Simulation summary

Q: What does MACE-MPA-0 (machine-learned potential) give for Cu2SSe (R3m)?
A: The V/N is 19 A^3/atom.

Q: What does PBE+D3(BJ) give for Hf$_3$SnO$_8$ (P-3m1, #164)?
A: The V/N is 14 A^3/atom.

Task: estimate the MACE-MPA-0+D3(BJ) (machine-learned potential) result for Li2TaNbO6 (C2/c).
Answer: V/N 12 A^3/atom

Q: What does MEAM (force field) give for PtFe (R-3m, #166) (-1% biaxial strain parallel to (0001)) (remark: not the ground state)?
A: The V/N is 13 A^3/atom.
When unstrained PtFe (P4/mmm) is measured, the volume is 13.80 Å³/atom (diffraction).

Q: What does r2SCAN give for Sn$_4$ZnSe$_5$ (I4/mmm, #139) (at a pressure of 3 GPa)?
A: The V/N is 25 A^3/atom.

Task: estimate the PET-MAD-S 1.6 (machine-learned potential) result for hexagonal Lu$_2$O$_3$ (ε_[0001] = +1.6%, uniaxial).
Answer: V/N 13 A^3/atom
In the lab, unstrained Lu2O3 (I213) shows a volume of 13.94 Å³/atom (diffraction).

Q: What does rigid-ion Morse (force field) give for Mg$_4$Zn$_3$O$_7$ (R3m, #160) (-0.5% biaxial strain parallel to (0001))?
A: The V/N is 9 A^3/atom.

Task: estimate the r2SCAN result for Tl3GeF7 (P4/mbm) (-1.6% biaxial strain in the (001) plane).
Answer: V/N 17 A^3/atom

Task: estimate the PET-OMAD-S (machine-learned potential) result for Sn$_3$Ge$_3$N$_8$ (R3, #146).
Answer: V/N 13 A^3/atom

Task: estimate the PBE result for PtCu2Al3 (P4/mmm).
Answer: V/N 14 A^3/atom

Task: estimate the MS2 result for ZrCu$_2$Hg (Fm-3m, #225).
Answer: V/N 16 A^3/atom

Task: estimate the optB88-vdW result for CdI2-type HfS$_2$.
Answer: V/N 22 A^3/atom

Q: What does CHGNet 0.3.0 (machine-learned potential) give for Na$_6$GeS (P-6m2, #187) (at a pressure of 1 GPa)?
A: The V/N is 24 A^3/atom.

Q: What does PET-OMat-S (machine-learned potential) give for BaGaGeH (P3m1, #156) (+4.5% biaxial strain parallel to (11-20))?
A: The V/N is 23 A^3/atom.

Q: What does PET-OMat-S (machine-learned potential) give for CdZn$_4$Te$_5$ (I-4m2, #119)?
A: The V/N is 31 A^3/atom.

Task: estimate the GFN1-xTB (tight binding) result for ZrSi$_5$N$_8$ (I-4, #82) (+0.75% biaxial strain parallel to (001)).
Answer: V/N 11 A^3/atom